Benchmark for VFe2Al (Fm-3m)

Lattice constant a: calculated: r2SCAN 5.658 Å; PBEsol 5.64 Å; PBE 5.701 Å | lab: 5.76 Å; 5.763 Å (powder X-ray diffraction); 5.752 Å (polycrystal, 50 K, neutron powder diffraction); 5.761 Å (L2_1)
Lattice thermal conductivity at 300 K: calculated: Boltzmann equation in the hybrid HSE06 104.8 W/(m K); Boltzmann equation in r²SCAN 89.46 W/(m K); r2SCAN 90 W/(m K); Boltzmann equation in PET-MAD, on a structure that the potential relaxed and DFT didn't, by the Boltzmann equation in a learned potential 77.75 W/(m K) | lab: 27 W/(m K) (thermal conductivity, Heusler, 300 K); 26 W/(m K) (thermal conductivity, polycrystal, 300 K, less the electrons' part, laser flash and 3-omega); 22.8 W/(m K) (thermal conductivity, polycrystal, 300 K, less the electrons' part, measured total less the Wiedemann-Franz part)